Sc4Ga2O (I4/mmm) | r2SCAN | bulk modulus: 94 GPa
anti-CdI2-type Ti2O | r2SCAN | bulk modulus: 198 GPa
Ni2TiO4 (Cmmm) | r2SCAN | bulk modulus: 145 GPa
Y2GeTe4 (C2/m) | r2SCAN+rVV10 | bulk modulus: 38 GPa
Nb3Se4 (P63/m) | r2SCAN | bulk modulus: 77 GPa
SmCu2In (Fm-3m) | r2SCAN | bulk modulus: 91 GPa
γ-LiFeO2 | r2SCAN+U | bulk modulus: 140 GPa; vs measured: LiFeO2 (disordered rock salt, Fm-3m): bulk modulus = 152.8 GPa (300 K, synchrotron powder XRD)
CaMnF6 (R-3) | r2SCAN+U | bulk modulus: 15 GPa
ScNbGaC (P63mc) | r2SCAN | bulk modulus: 140 GPa
SrGaSn (P63/mmc) | r2SCAN | bulk modulus: 43 GPa
Mn2V3O8 (P31c) | r2SCAN+U | bulk modulus: 140 GPa
MgCoZn (Imma) | r2SCAN | bulk modulus: 96 GPa
Ti3Si2 (P4/mbm) | r2SCAN | bulk modulus: 153 GPa
NaSn4S8 (F-43m) | r2SCAN+rVV10 | bulk modulus: 48 GPa
weberite Pb2Sb2O7 (Ima2) | r2SCAN | bulk modulus: 127 GPa
kiddcreekite (Cu6SnWS8) | r2SCAN | bulk modulus: 63 GPa